Simulation summary

At the r2SCAN level, CuAu-I ordered InGaAs2 (space group #115) shows a lattice constant a of 4.152 Å and a lattice constant c of 5.923 Å.
At the LDA level, neutral oxygen in an interstitial position (O_i) in 1T-titanium diselenide (Ti-rich limit, 27-atom supercell) (remark: doubtful: it includes the strain energy of another functional's geometry) shows a defect formation energy of -1.65 eV.
At the HSE06 level, In3P2Sb (space group Imm2) shows a computed smallest direct gap of 0.679 eV.
At the PBE+D3(BJ) level, BiSbSeTe2 (space group #160) (remark: doubtful: the gap is so narrow that the bands may be crossed or inverted) shows a computed band gap of 0.13 eV.
At the r2SCAN+D3(BJ) level, arsenic incorporated on the selenium sublattice (As_Se) (next to 2 Hf and 1 Ta) in HfZrTa2Se8 (space group #10) (with 6.25% arsenic) shows a lattice constant a of 6.298 Å, a lattice constant b of 3.613 Å, a lattice constant c of 12.37 Å, a mean distance from the doped site to its 3 nearest neighbours of 2.602 Å and a change in volume per atom of -0.074 %.
According to LDA, antimony incorporated on the tellurium sublattice (Sb_Te) in a sheet of MoSTe (substituted fraction x = 1/12) (remark: doubtful: it includes the strain energy of another functional's geometry) has a substitution energy of 0.83 eV.
At the WC level, a (110) film of NiFe (about 10 Å thick) shows a net moment of 1.69 μB/atom.
At the PET-MAD-S 1.6 (machine-learned potential) level, the (010) facet of ScInN2 (space group #12) (thickness t = 8.2 Å) shows a surface energy of 2.43 J/m2.
At the rev-vdW-DF2 level, antimony incorporated on the selenium sublattice (Sb_Se) (next to 3 Al) in InAlSeTe (space group #156) (with 12.5% antimony) shows a computed widest gap near the Fermi level of 0.461 eV and a computed gap between filled and empty levels of 0.000 eV.
According to SevenNet-l3i5 (machine-learned potential), the (110) facet of fluorite-type Al2Cu (thickness t = 6.1 Å) has a surface energy of 1.24 J/m2.
At the optB88-vdW level, the (001) facet of Ag2Cd (space group #71) (thickness t = 9.0 Å) shows a computed band gap of 0.00 eV.
According to r2SCAN, a free-standing 2D crystal of PtPdSe2Te2 has a mean electron mass of 0.74 m_e.
According to PBEsol, Na3S2O (space group P3) has a highest zone-centre vibration of the computed cell of 706.9 cm⁻¹ and an energy of mixing from NaO and NaS in the P-62m structure of -41.17 meV/atom.
At the MACE-MPA-0 (machine-learned potential) level, S substituting for P in Al5PAs4 (space group R3m) (1 in 4) shows a substitution energy of -0.33 eV.
At the PBE level, the (100) facet of CuCrF4 (space group #65) (thickness t = 10.1 Å) shows a surface energy of 0.70 J/m2.
According to HSE06@PBE, SnGeSTe (space group #160) has a computed widest gap near the Fermi level of 0.576 eV and a computed gap between filled and empty levels of 0.576 eV.
According to LDA, the (010) surface of Ge2N2O (space group Cmc21) (8.8 Å film) has an electron affinity of 5.21 eV.
At the PBEsol level, a neutral B vacancy in KBe2BO3F2 (space group R32) (36-atom cell) shows a mean outward shift of the defect site's first shell of neighbours of 0.067 Å and a largest shift of a host atom of 0.358 Å.
According to PBE, a (100) thin film of Na2Au3 (about 7 Å thick, with palladium in place of the outermost gold) has a work function of 3.87 eV.
According to LDA, the (110) facet of cubic lanthanum trihydride (thickness t = 9.8 Å) (remark: doubtful: it includes the strain energy of another functional's geometry) has a surface energy of 1.00 J/m2.
According to PBE, the (001) facet of Zr2GeSi3 (space group #12) (thickness t = 14.9 Å) has a density of states within about 0.2 eV of the Fermi level of 0.242 states/eV per atom.
At the PBE level, the (010) facet of PtAuSn8 (space group #21) (thickness t = 11.8 Å) shows a work function of 4.02 eV.
According to PET-OMAD-S (machine-learned potential), the (100) surface of In5As2Sb3 (space group I-4m2) (4.6 Å film) has a surface energy of 0.40 J/m2.
According to MACE-MPA-0 (machine-learned potential), Si5C2Ge3 (space group #8) has a bulk modulus of 91 GPa.
According to r2SCAN, niobium disilicide (space group #153) has a density of states within about 0.4 eV of the Fermi level of 0.300 states/eV per atom.
According to MEAM (force field), MnFe3 (space group #65) has a lowest optical phonon at the zone centre (negative if imaginary) of 88.49 cm⁻¹.
According to PBEsol, PdIr3Co6 (space group Pm) has a volume of 12.2 Å³/atom.
At the PBE level, the (010) facet of gamma-tellurium dioxide (space group #19) (thickness t = 5.1 Å) shows an electron affinity of 2.85 eV.
According to r2SCAN, RbGaS2 (space group #15) has a lattice constant a of 7.526 Å, a lattice constant b of 11.53 Å, a lattice constant c of 5.889 Å, a density of 3.156 g/cm³, a mean distance to the nearest neighbour of 2.588 Å and a mean distance from Rb to its 8 nearest neighbours of 3.594 Å.
At the PBEsol level, the (010) facet of InSc2N3 (space group #71) (thickness t = 6.8 Å) shows an ionization energy of 4.09 eV.
According to PBE, a free-standing 2D crystal of CdI2-type vanadium ditelluride (2-layer) has a work function of 4.54 eV. Experiment gives VTe2 (P-3m1) a work function of 4.7 eV (film, 1 layer, (001) face, 300 K, synchrotron photoemission).
At the r2SCAN level, the (001) surface of Ta2NbSi6 (space group C222) (13.2 Å film) shows a density of states within about 0.2 eV of the Fermi level of 0.627 states/eV per atom.